Calculated properties

HISS predicts that tetragonal TiPbO₃ (space group #99) (+1.5% shear strain between [110] and [001]) has a calculated smallest direct gap of 4.474 eV and a hole mass (harmonic mean over directions) of 0.545 m_e.
MACE-MPA-0 (machine-learned potential) gives ordered Ir₃In₀.₅Al₀.₅ (space group #123) (remark: without LO-TO splitting) a top optical phonon of 243 cm⁻¹.
r2SCAN+D3(BJ) gives C₇H₅P (space group #7) a mean distance from the P site to its 2 nearest neighbours of 1.726 Å.
rVV10 gives UNI (space group #129) a density of 8.567 g/cm³, a mean distance to the nearest neighbour of 2.669 Å, a lattice constant a of 3.947 Å, a lattice constant c of 9.430 Å and a mean distance from the I site to its 4 nearest neighbours of 3.437 Å. In the lab, it shows a = 3.99, c = 9.206 Å (PbFCl type).
HSE06 gives rhombohedral KNbO3 (space group R3m) (-4.5% biaxial strain in the (11-20) plane) a calculated band gap of 3.5 eV.
LDA gives ordered InSb₀.₅As₀.₅ (space group #187) (remark: doubtful: it includes the strain energy of another functional's geometry) an energy of formation of 0.0 eV per atom.
EV93 predicts that Ruddlesden–Popper Ti₂Sr₃O₇ (-3% biaxial strain in the (110) plane) has a calculated band gap of 2.1 eV. In experiments on unstrained Ti2Sr3O7 (I4/mmm), the band gap is 3.44 eV (powder, 295 K, diffuse reflectance).
WC predicts that AlLiSe₂ (space group #39) (remark: doubtful: it includes the strain energy of another functional's geometry) has an energy of formation of -1.1 eV per atom.
PBEsol gives Mn₂VZrHf₂Si₄ (space group #8) (+1.6% uniaxial strain along [010]) an energy relative to the unstrained cell of 1.838 meV/atom and a uniaxial stress, positive in tension of 2.450 GPa.
r²SCAN gives PdTa₃ (space group #223) a lattice constant a of 5.165 Å, a density of 15.65 g/cm³ and a mean distance to the nearest neighbour of 2.659 Å.
r2SCAN+D3(BJ) predicts that C₆Cl₄S₄ (space group #14) (+2.4% uniaxial strain along [001]) has a calculated band gap of 1.2 eV.
HSE06 predicts that CrCuRb₂Cl₆ (space group #164) (spins 120° spiral) has a calculated band gap of 2.2 eV.